Computed values

Crystal & Symmetry & Case & Functional & Remark & Result & expt. \\
\hline
PbTiBa$_2$O$_6$ & Fm$\bar{3}$m & biaxial ε$_∥$ = -1.2%, (001) plane & PET-OMat-S (machine-learned potential) & - & energy relative to the unstrained cell 3.430 meV/atom; mean in-plane stress, positive in tension -3.204 GPa & - \\
TiNiSi4 & F222 & - & PET-OMat-S (machine-learned potential) & without LO-TO splitting & top optical phonon 438 cm⁻¹ & - \\
Zn$_2$CdMgTe$_4$ & Pm & - & DFT-PBEsol & - & energy of formation -0.38 eV per atom & - \\
GaInCu$_2$O$_4$ & P$\bar{3}$m1 & biaxial ε$_∥$ = +1.2%, (0001) plane & PBE0 & - & calculated smallest direct gap 3.487 eV & - \\
WV$_2$CN$_2$ & Amm2 & biaxial ε$_∥$ = +4.5%, (001) plane & DFT (r2SCAN) & doubtful & density of states within about 0.2 eV of the Fermi level 0.090 states/eV per atom & - \\
K$_3$Cl$_2$Br & P$\bar{3}$m1 & biaxial ε$_∥$ = +2%, (0001) plane & DFT-PBE & without LO-TO splitting & top optical phonon 120 cm⁻¹ & - \\
Ti$_2$VHfO$_8$ & Cmm2 & biaxial ε$_∥$ = +0.5%, (100) plane & DFT-PBEsol & - & net moment 0.08 μB per atom & - \\
ScZnInO4 & R3m & +2% biaxial strain in the (0001) plane, other dimensions held & MACE-MPA-0+D3(BJ) (machine-learned potential) & - & energy relative to the unstrained cell 11.03 meV/atom; mean in-plane stress, positive in tension 6.558 GPa & - \\
AlGa$_2$P$_2$As & P3m1 & - & WC & - & mean electron mass 0.10 electron masses & - \\
Ni$_2$CoFe & Pmm2 & -0.5% uniaxial strain parallel to [001] & DFT (r2SCAN) & - & density of states within about 0.2 eV of the Fermi level 0.895 states/eV per atom; mean Fermi velocity 2.965 10⁵ m/s; spin polarisation near the Fermi level -68.37 %; largest spin moment on one atom 2.960 μB & - \\
VTiO$_3$ & R$\bar{3}$ & biaxial ε$_∥$ = +2%, (0001) plane & rSCAN & not the ground state & net moment 0.60 μB per atom & - \\
MoTe2 & - & sheet, +2.4% biaxial strain in its plane & DFT-PBE & - & electron affinity 4.10 eV & - \\
TiHfPb$_2$O$_6$ & P4/mmm & - & DFT-PBE & - & lowest optical phonon at the zone centre (negative if imaginary) -259.2 cm⁻¹ & - \\
lithium indium diselenide (LiInSe$_2$) & I4/mcm & - & DFT (r2SCAN) & - & hole mass (harmonic mean over directions) 0.608 m_e & - \\
GeCrTe$_3$ & - & two-dimensional structure, in-plane strain: +1.6%, biaxial & DFT-PBEsol & - & largest spin moment on one atom 3.010 μB; energy relative to the unstrained cell 4.572 meV/atom; mean in-plane stress, positive in tension 1.154 N/m & - \\
ordered Sn$_{0.5}$Ge$_{0.5}$C$_7$ & Amm2 & - & HSE06@PBE & - & calculated band gap 2.87 eV & - \\
Ni$_4$CeSi & Cmmm & biaxial ε$_∥$ = -0.75%, (001) plane & DFT-PBE & - & lattice constant a 5.042 Å; lattice constant b 8.095 Å; lattice constant c 4.051 Å; density 8.094 g/cm³; mean distance to the nearest neighbour 2.452 Å; shortest distance from Ce to its first shell of neighbours 2.739 Å & - \\
cubic diamond (carbon) & - & - & DFT-PBE & without LO-TO splitting & top optical phonon 1289 cm⁻¹ & highest zone-centre phonon = 1332 cm⁻¹ (diamond, single crystal, Raman) \\
H-lanthanum borate & P2$_1$/m & -2% uniaxial strain parallel to [001] & DFT-PBE & - & lattice constant a 4.209 Å; lattice constant b 5.131 Å; lattice constant c 6.300 Å; density 5.065 g/cm³; mean distance to the nearest neighbour 1.585 Å; shortest distance from O to its first shell of neighbours 1.381 Å & LaBO3 (P21/m): a = 6.348, b = 5.084, c = 4.186 Å (diffraction, on the paper's own axes); unstrained LaBO3 (high-temperature monoclinic, P21/m): density = 5.12 g/cm³ (X-ray density) \\
CsAuCuCl3 & Ama2 & - & HSE06+D3(BJ) & - & calculated smallest direct gap 2.400 eV & - \\
W$_2$TaZrN$_4$ & P2/m & external pressure of 2.5 GPa & LAK & - & density of states within about 0.2 eV of the Fermi level 0.472 states/eV per atom & - \\
Al$_2$NP & P3m1 & - & DFT-PBEsol & - & density 2.746 g/cm³; mean distance to the nearest neighbour 2.051 Å; lattice constant a 3.484 Å; lattice constant c 17.08 Å & - \\
InB3P4 & P-43m & - & SCAN & doubtful: the gap is so narrow that the bands may be inverted & mean electron mass 0.25 electron masses & - \\
MoWSTe$_3$ & P3m1 & +1.2% uniaxial strain parallel to [1$\bar{1}$00] & rVV10 & - & volume 24.5 Å³ per atom & - \\
Ti$_2$Si$_3$C$_5$ & P3m1 & external pressure of 8 GPa & DFT (r2SCAN) & - & lattice constant a 3.132 Å; lattice constant c 12.96 Å; density 3.620 g/cm³; mean distance to the nearest neighbour 1.893 Å; shortest distance from Ti to its first shell of neighbours 1.956 Å; longest distance from Ti to its first shell of neighbours 2.063 Å & - \\
rock-salt TiN & Fm-3m & +2% biaxial strain in the (110) plane & PET-MAD-S 1.6 (machine-learned potential) & - & energy relative to the unstrained cell 11.45 meV/atom; mean in-plane stress, positive in tension 9.361 GPa & - \\
SnSiO4 & Cmmm & +1% biaxial strain in the (010) plane & DFT-PBE & - & volume 10.4 Å³ per atom & - \\
yttrium chloride (YCl$_3$) & - & two-dimensional structure, in-plane strain: -1.5%, biaxial & LDA (VWN) & - & calculated smallest direct gap 4.835 eV & - \\
β-strontium disilicide & I4$_1$/amd & - & DFT-PBE & - & density of states within about 0.2 eV of the Fermi level 0.284 states/eV per atom; shear modulus (Hill average) 37.89 GPa; Young's modulus (Hill average) 91.82 GPa & - \\
V$_2$GeO$_4$F$_2$ & Pnma & +2% biaxial strain in (100), no Poisson relaxation & DFT (r2SCAN) & - & mean distance to the nearest neighbour 1.843 Å; shortest distance from V to its first shell of neighbours 1.932 Å; longest distance from V to its first shell of neighbours 2.041 Å & - \\
MoNbS$_4$ & P$\bar{6}$m2 & +4.5% biaxial strain in (0001), no Poisson relaxation & r2SCAN+SOC & - & density of states within about 0.2 eV of the Fermi level 0.483 states/eV per atom & - \\
SrRuN2 & P4/nmm & - & DFT-PBE & - & volume 14.6 Å³ per atom & - \\